Calculated properties

[r2SCAN] Cu₂Al intermetallic in #164, (101̄0) surface, 10.7 Å film: work function φ = 4.52 eV
[mTASK] ordered In₀.₅Ga₀.₂₅Al₀.₂₅P in #7, neutral aluminum vacancy (V(Al)), 32-atom cell (remark: doubtful: a label or description may not fit the structure that was computed): net spin magnetic moment per cell = 1 Bohr magnetons, largest local spin magnetic moment μ_spin = 0.144 Bohr magnetons
[rVV10] NiCl2 in P63mc: largest local spin magnetic moment μ_spin = 1.488 Bohr magnetons; vs measured: NiCl2 (R-3m): ordered moment = 2.11 μB (for Ni)
[r2SCAN] strontium gallium phosphide SrGaP in #62, (110) surface, 7.7 Å film: electron affinity = 3.04 eV
[r²SCAN+SOC] Rh₃Cu intermetallic in #187, neutral rhodium antisite on the copper site (Rh(Cu)), 36-atom cell, Cu-rich (remark: doubtful: it includes the strain energy of another functional's geometry): E_form = -0.05 eV
[r2SCAN] La₃Au₃Zn₈ intermetallic in #2, neutral zinc antisite on the lanthanum site (Zn(La)) (17-fold site), 28-atom cell: mean outward displacement of first-shell atoms from the defect site = -0.079 Å, displacement d_max of the most displaced host atom = 0.505 Å
[HSE06] Ba3Ni2O6 in I4/mmm, (101) surface, 3.8 Å film: largest local spin magnetic moment μ_spin = 0.975 Bohr magnetons
[optPBE-vdW] Bi1 Sb5 Se6 Te3 in #1, neutral tellurium vacancy (V(Te)) (next to 1 Bi and 5 Sb), 30-atom cell, from the pure elements (remark: doubtful: it includes the strain energy of another functional's geometry): E_form = 1.32 eV